Simulation summary

r2SCAN0 predicts that Al$_{2}$GaNP$_{2}$ [P3m1, trigonal] has a calculated smallest direct gap of 1.095 eV.

HSE06@PBE predicts that an atomically thin sheet of Mo$_{2}$S$_{3}$Se (-1.5% uniaxial strain along the shortest lattice vector) has a calculated smallest direct gap of 2.212 eV.

PBE0@PBE predicts that Hg$_{2}$BrI [I4mm, tetragonal] (remark: doubtful: the k-points may have missed a band edge, or a crossing of bands) has a calculated smallest direct gap of 3.553 eV.

r2SCAN gives KBiHf$_{2}$O$_{6}$ [Pmm2, orthorhombic] (-1.5% uniaxial deformation along [010]) a calculated smallest direct gap of 3.937 eV.

PBEsol predicts that SrCaTi2O6 [Imm2] (on the lattice of SrCaZr2O6) has a calculated smallest direct gap of 2.461 eV.

rev-vdW-DF2 gives InGaSe$_{2}$ [P3m1, trigonal] a calculated smallest direct gap of 0.325 eV.

PBEsol gives YCN [C2/m, monoclinic] a calculated smallest direct gap of 0.849 eV.

LDA gives Sc$_{2}$InN$_{3}$ [I4/mmm, tetragonal] a calculated smallest direct gap of 0.410 eV.

HSE06 predicts that C$_{3}$Si [R3m, rhombohedral] has a calculated smallest direct gap of 4.165 eV.

HSE06 predicts that magnesium zirconate (MgZrO$_{3}$) [P4mm, tetragonal] has a calculated smallest direct gap of 4.237 eV.

GW (G₀W₀@PBE) predicts that β-silicon carbide (+2.4% uniaxial deformation along [001]) has a calculated smallest direct gap of 5.558 eV. When unstrained SiC (3C, F-43m) is measured, the smallest direct gap is 6.0 eV (298 K).

PBE gives SbAlPAs [P3m1, trigonal] (remark: doubtful: the gap is so narrow that the bands may be crossed or inverted) a calculated smallest direct gap of 0.420 eV.

revPBE predicts that yttrium tantalate (YTaO$_{4}$) [P2$_{1}$, monoclinic] (biaxial ε$_{∥}$ = -1%, (001) plane) has a calculated smallest direct gap of 3.432 eV. Experiment gives unstrained YTaO4 (C2/c) an optical gap of 5.0 eV (single crystal, absorption edge from Tauc plots of polarized transmittance).

PBEsol gives CdZnW$_{2}$O$_{8}$ [P2, monoclinic] (biaxial ε$_{∥}$ = +0.8%, (100) plane) a calculated smallest direct gap of 2.917 eV.

LDA gives potassium phosphide (K$_{3}$P) [P6$_{3}$/mmc, hexagonal] a calculated smallest direct gap of 0.266 eV.

PBE predicts that Ba$_{2}$TiSnO$_{6}$ [P4/mmm, tetragonal] (+1.5% uniaxial deformation along [110]) has a calculated smallest direct gap of 1.994 eV.